Calculated properties

1. mercuric chloride (P42/mnm): r2SCAN volume 28.8 Å³/atom; vs experimental value: HgCl2 (Pnma): volume 27.37 Å³/atom (diffraction)
2. Si5C2N4 (Cm): HSE06 volume 10.4 Å³/atom
3. Zn5Sn3VN9 (P21): r2SCAN net moment 0.00 μB/atom
4. Sc12Ti5N18(101) (P-1): r2SCAN surface energy 1.64 J/m2
5. Ti6Sn7O26 (C2/c), gap: HSE06, wavelength: 589, thickness: 500: r2SCAN calculated Kane energy of the transition across the least direct gap 0.00 eV
6. V3CoBe3B2(30-31) (P-62m), treated as non-magnetic: r2SCAN surface energy 3.26 J/m2
7. CdHfN2 (R-3m): r2SCANh volume 12.6 Å³/atom
8. Rb4SnO4 (P-421c): r2SCAN net moment 0.00 μB/atom
9. Cs2Sr2SbAsO6 (P-3): r2SCAN volume 21.6 Å³/atom
10. HgGa2Si6S2 (P-3m1): HSE06 with spin-orbit coupling where it matters, at 300 K density-of-states mass of the electrons in HSE06 0.88 mₑ
11. Sc5HfN5 (C2/m): r2SCAN calculated band gap 0.00 eV
12. Na5C4S2 (Immm): r2SCAN net moment 0.00 μB/atom
13. dysprosium stannate (Fd-3m): r2SCAN volume 12.7 Å³/atom
14. Al2CO (I-42d), (102) surface: r2SCAN+rVV10 surface energy 2.37 J/m2
15. Ti7Co6B8 (P6/m): a learned potential, quasi-harmonic to first order, on a structure that the potential relaxed and DFT didn't thermal expansion along c at 300 K by a learned potential 8.8 10⁻⁶/K
16. Dy2IrAg(331) (Fm-3m): r2SCAN surface energy 1.17 J/m2
17. PaCoGe (F-43m): r2SCAN net moment 0.00 μB/atom
18. NaAlTe2 (I-42d): r2SCAN+rVV10 volume 33.1 Å³/atom
19. CuRhO2 (P63/mmc): r2SCAN+U, from the elastic constants longitudinal sound speed of a polycrystal 5.87 km/s, shear sound speed of a polycrystal 2.56 km/s, Debye temperature from the elastic constants 370 K
20. RbBePO4 (Pna21), (010) surface: r2SCAN surface energy 0.58 J/m2
21. FeAlBP3O12 (P63): r2SCAN+U density 3.14 g/cm³, energy above competing phases 9 meV/atom
22. magnesium nitride(0001) (P-3m1): r2SCAN ionization energy 3.26 eV
23. Nb5TcNi2B6(201) (Cm), treated as non-magnetic: r2SCAN surface energy 3.33 J/m2
24. RaPo (P63/mmc): r2SCAN density 7.08 g/cm³, energy above competing phases 37 meV/atom, cohesive energy 3.56 eV/atom
25. Mo2O4(P2O7) (Cc): r2SCAN+U calculated least direct gap 2.67 eV
26. CdMnO2 (R-3m): r2SCAN+U bulk modulus 155 GPa
27. ZrTa3NbN6 (P6322): r2SCAN volume 11.3 Å³/atom
28. Rb4Ge2Sb2OS7I2 (P1): r2SCAN+rVV10 with the gap of HSE06, with independent particles film's extinction coefficient k at 193 nm 1.26, film's refractive index n at 193 nm 2.23
29. Fe2GaAl2Te2 (P-3m1), double counting: fixed, bands: r2scan, kelvin: 600, wavelength: 5000: r2SCAN+DMFT at 600 K with no U on the anions and a fixed double counting, paramagnetic, from the conductivity under 0.5 eV plasma energy of the conductivity under 0.5 eV by DMFT 2.27 eV
30. NbNiIr (Pnma): r2SCAN calculated band gap 0.00 eV
31. ordered K0.5Na0.5Sn0.5Si1.5As3 (C2/c): r2SCAN net moment 0.00 μB/atom
32. lithium nickel oxide (I41/amd): r2SCAN+U energy of formation -1.48 eV/atom; vs experimental value: LiNiO2 (R-3m): formation enthalpy -593.2 kJ/mol (powder, 298 K, high-temperature oxide melt drop solution calorimetry)